We ran PBEsol on In₃Ga₂P₃Sb₂ [#160] (+2% uniaxial strain along [1-100]) and found that its V/N is 26.9 Å3/atom.

When Ca₂ZnCd₃Ga₂Al₂ [#5] is calculated with r2SCAN, the N(E) within ~0.2 eV of EF is 0.319 states/eV per atom.

We ran PBEsol on Ga₄Cd [#12] and found that its V/N is 19.6 Å3/atom.

When NbAl [#198] is calculated with HISS, the N(E) within ~0.2 eV of EF is 0.629 states/eV per atom.

We ran PBEsol on Heusler TaNi₂Al and found that its V/N is 13.0 Å3/atom.

We ran GW (G0W0 from PBEsol) on ordered ZnS₀.₅Se₀.₅ [#115] and found that its computed minimum direct energy gap is 2.646 eV.

We ran r2SCAN on GeSi₅C₅Sn [#156] (at 20 GPa) and found that its ΔV/V is -9.366 %.

When Hg5S2Se2Te [R3m] is calculated with PET-OMat-S+D3(BJ) (machine-learned potential) (remark: without LO-TO splitting), the ω_max(Γ) is 255 cm^-1.

When Na₂TaNbO₆ [#44] is calculated with HSE06, the conduction-band effective mass is 0.47 mₑ.

We ran LDA on K3ScCl6 [R-3] and found that its bulk modulus B is 22 GPa.

We ran r2SCAN on MgCuAl [#63] and found that its electrical resistivity at 300 K is 8.1 μΩ-cm.

When SbAsO₄ [#88] is calculated with PET-OMAD-S (machine-learned potential), the V/N is 12.2 Å3/atom. When SbAsO4 (P21/m) is measured, the volume is 14.65 Å³/atom (diffraction).

We ran PBEsol on ordered Cd₀.₂Zn₀.₈O [#160] (+2% biaxial strain in the (0001) plane) and found that its strain energy is 6.090 meV/atom and its half-trace of the in-plane stress tensor (compression negative) is 3.856 GPa.

When CsVTeSe2 [P-1] is calculated with r2SCAN, the formation energy is -0.86 eV atom⁻¹.

When AgLaSn [#129] is calculated with MACE-MPA-0 (machine-learned potential), the formation energy is -0.62 eV atom⁻¹.

We ran HSE06 on NbSi2 [Cmcm] and found that its formation energy is -0.46 eV atom⁻¹. When NbSi2 (P6222) is measured, the formation enthalpy is -32.1 kcal/mol, or -0.464 eV/atom (298 K).

When Bi₃AsSe₆ [#160] is calculated with GW (G0W0 from HSE06), the computed bandgap energy is 0.43 eV.

When InGaSSe₂ [#9] (-0.5% biaxial strain in the (010) plane) is calculated with HSE06, the computed minimum direct energy gap is 2.122 eV.

We ran HSE06 on In2Si2O7 [C2/m] and found that its formation energy is -2.40 eV atom⁻¹.

We ran LDA on RuPt₂ [#139] and found that its N(E) within ~0.2 eV of EF is 1.378 states/eV per atom and its average Fermi velocity is 4.046 10⁵ m/s.

We ran r2SCAN on KCN [#9] and found that its V/N is 22.8 Å3/atom.

When BeInAlTeSe3 [P1] (at 6 GPa) is calculated with PBE0, the computed bandgap energy is 3.00 eV.

We ran LDA on SrCaAu2Al2 [P-3m1] (on the lattice of SrCaAu2Ga2) and found that its N(E) within ~0.2 eV of EF is 0.638 states/eV per atom.

We ran r2SCAN on CsAcTeSe [#160] and found that its conduction-band effective mass is 0.58 mₑ.